First-principles data

compound & space group & system & experiment & theory & remark & result \\
\hline
Sr2ZnSn2OS6 & P-421m & - & a = 9.664, c = 6.33 Å (tetragonal) & r2SCAN & - & unit cell dimension a 9.702 Å; c 6.367 Å \\
KAg11V4O16 & Pbca & - & - & PBE0 & - & heat of formation -1.3 eV per atom \\
B2 MgAg & Pm-3m & - & bulk modulus 66.2 GPa (beta', single crystal, 250 K, from single-crystal elastic constants) & vdW-DF-cx & - & bulk modulus B 70 GPa \\
rock-salt PbTe & - & - & zone-centre TO phonon 32 cm⁻¹ & BEEF-vdW & negative for an imaginary frequency, though too near zero to be told from a real one & ν_TO(Γ) -13.0 cm-1 \\
Ni3Si & Pm-3m & - & a = 3.506 Å & RPBE & - & unit cell dimension a 3.533 Å \\
argyrodite-type Ag7AsS6 & - & using the r²SCAN-relaxed structure & - & HISS & - & calculated minimum direct band gap 1.92 eV \\
InSb2Se4Br & C2/m & - & volume 27.35 Å³/atom (293 K, diffraction) & PBE+D3 & - & atomic volume 27 Å3/atom \\
Cs2Hg6S7 & P4_2nm & - & - & HSE06, corrected for spin-orbit coupling & - & heat of formation -0.5 eV per atom \\
BaMn2P2 & I4/mmm & - & - & MS2 & - & bulk modulus B 55 GPa \\
Ag2WO4 & Pnn2 & - & - & r2SCAN & - & highest zone-center phonon frequency with LO-TO splitting 895 cm-1 \\
GdRh2 & Fd-3m & - & formation enthalpy -196 kJ/mol (give or take 0.017, by direct synthesis calorimetry) & RPBE & - & heat of formation -0.7 eV per atom \\
B2 CsCl & - & - & zone-centre LO phonon 165 cm⁻¹ (CsCl type, infrared reflectivity oscillator fit) & B3LYP & - & highest zone-center phonon frequency with LO-TO splitting 141 cm-1; longitudinal-optical (LO) phonon frequency at the Brillouin zone center 141 cm-1 \\
beta-LiGaO2 & - & - & - & r2SCAN & - & heat of formation -2.2 eV per atom \\
ferroelectric NaNO2 & - & - & - & revPBE+D3 & the highest polar mode's & ν_TO(Γ) 1313 cm-1 \\
cubic La2O3 & Ia-3 & - & a = 11.4 Å (Mn2O3 type, low-temperature form) & revTPSS & - & unit cell dimension a 11.367 Å \\
Ni3S4 & Fd-3m & - & formation enthalpy -301.1 kJ/mol (298.15 K, assessed value in thermochemical tables) & BLYP & - & heat of formation -0.3 eV per atom \\
Th7Rh3 & P63mc & - & formation enthalpy -757.3 kJ/mol (hexagonal, 298 K) & vdW-DF3-opt2 & - & heat of formation -0.6 eV per atom \\
RbCu2VS4 & Ama2 & - & - & HSE06 & - & heat of formation -0.9 eV per atom \\
hausmannite (Mn3O4) & - & - & formation enthalpy -1386.6 kJ/mol (298 K) & optB88-vdW & - & heat of formation -1.9 eV per atom \\
NaCl-type CeS & - & - & - & LDA & - & elastic constant C33 286 GPa; elastic constant C44 29.1 GPa; elastic constant C66 29.1 GPa \\
vaesite (NiS2) & - & - & - & AM05 & - & G_iso 47.4 GPa; polycrystalline elastic modulus E 126 GPa; isotropic Poisson's ratio 0.327; elastic constant C11 168 GPa; elastic constant C12 97.3 GPa; elastic constant C13 97.3 GPa \\
Heusler-type Mn3Si & - & - & - & BLYP & - & net magnetic moment μ 0.3 μB per atom \\
L21 Ru2TiSi & - & - & band gap 0.24 eV (polycrystal) & r2SCAN & - & calculated E_g 0.1 eV \\
antifluorite Na2O & - & - & - & optB86b-vdW & - & calculated minimum direct band gap 2.03 eV \\